Simulation summary

TaAg5Pt3 (No. 44) / r2SCAN / volume: 16.7 Å³ per atom
Sc2Pd4Zn3 (No. 12) / PBEsol / volume: 15.2 Å³ per atom
PdNiTe (Pnma) / r2SCAN / volume: 16.6 Å³ per atom
ordered CdS0.5Te0.25Se0.25 (No. 82) / r2SCAN / volume: 28.5 Å³ per atom
TaN (No. 109) / HSE06 / volume: 10.7 Å³ per atom [experiment: TaN (P6/mmm): volume = 11.31 Å³/atom (diffraction)]
BiSbSeTe2 (No. 166) / rev-vdW-DF2 / volume: 31.8 Å³ per atom
Zr2MoGe2 (No. 127) / TM / volume: 17.6 Å³ per atom
ordered CdS0.4Se0.6 (No. 5) / r2SCAN / volume: 27.4 Å³ per atom